{"compound": "vacancy-ordered double perovskite Cs2MoCl6", "method": "HSE03", "largest spin moment on one atom [μB]": 1.455}
{"compound": "ScBi2FeO6", "space_group": "R3", "system": "-0.5% biaxial strain in the (0001) plane", "method": "PBE+U", "largest spin moment on one atom [μB]": 4.233}
{"compound": "grattarolaite (Fe3PO7)", "space_group": "R3m", "system": "-2.4% biaxial strain in the (0001) plane", "method": "mBJ", "remark": "not the ground state", "largest spin moment on one atom [μB]": 4.187, "observed": "Fe3PO7 (R3m): ordered moment = 4.14 μB (for Fe, at 4.5 K, by neutron diffraction, on a powder)"}
{"compound": "monoclinic Rb3CrSi2O7", "space_group": "C2/c", "method": "DFT-r2SCAN", "largest spin moment on one atom [μB]": 2.850}
{"compound": "hexagonal MnFeAs", "space_group": "P-62m", "system": "-1.5% biaxial strain in the (10-10) plane", "method": "DFT-PBE", "largest spin moment on one atom [μB]": 2.984, "energy relative to the unstrained cell [meV/atom]": 4.831, "mean in-plane stress, positive in tension [GPa]": -4.035, "observed": "unstrained MnFeAs (P4/nmm): ordered moment = 3.6 μB (for Mn, neutron diffraction)"}
{"compound": "zincochromite (ZnCr2O4)", "system": "-1.2% biaxial strain in the (001) plane", "method": "optB86b-vdW+U", "remark": "not the ground state", "largest spin moment on one atom [μB]": 2.928}
{"compound": "Fe2TiO4", "space_group": "I41/amd", "method": "PBE+U", "largest spin moment on one atom [μB]": 3.730, "observed": "Fe2TiO4 (phase not stated): ordered moment = 4.2 μB (for Fe, 4.2 K)"}
{"compound": "V2CoP", "space_group": "I-4", "method": "DFT-PBE", "largest spin moment on one atom [μB]": 0.000}
{"compound": "cubic CoZrF6", "space_group": "Fm-3m", "system": "+2% biaxial strain in the (110) plane", "method": "DFT-r2SCAN", "largest spin moment on one atom [μB]": 2.622, "energy relative to the unstrained cell [meV/atom]": -48.58, "mean in-plane stress, positive in tension [GPa]": 1.602}
{"compound": "tetragonal V2TeO6", "space_group": "P42/mnm", "method": "PBE+U", "largest spin moment on one atom [μB]": 1.830}
{"compound": "B2 HfCo", "space_group": "Pm-3m", "method": "DFT-PBE", "largest spin moment on one atom [μB]": 0.923}
{"compound": "rhombohedral AgCrS2", "space_group": "R3m", "system": "-2% uniaxial strain along [0001]", "method": "PBE+U", "largest spin moment on one atom [μB]": 3.135, "observed": "AgCrS2 (R3m): ordered moment = 2.66 μB (for Cr, at 1.5 K, by neutron diffraction, on a powder)"}
{"compound": "tetragonal CoNi4B2Si", "space_group": "I4/mcm", "method": "DFT-PBE", "largest spin moment on one atom [μB]": 0.000}
{"compound": "cubic double perovskite Sr2NiWO6", "method": "DFT-r2SCAN", "largest spin moment on one atom [μB]": 1.681, "observed": "Sr2NiWO6 (I4/m): ordered moment = 1.9 μB (for Ni, give or take 0.2, at 1.5 K, by neutron diffraction, on a powder)"}
{"compound": "beta-MnO2", "space_group": "P42/mnm", "system": "-1.2% biaxial strain in the (001) plane", "method": "DFT-PBEsol", "remark": "doubtful: differences from other cells or methods may come from unequal k-meshes, smearings or other settings", "largest spin moment on one atom [μB]": 2.123, "observed": "unstrained MnO2 (P42/mnm): ordered moment = 2.34 μB (for Mn)"}
{"compound": "monoclinic CuCdZn4O6", "space_group": "Cm", "method": "DFT-HSE06", "largest spin moment on one atom [μB]": 0.772}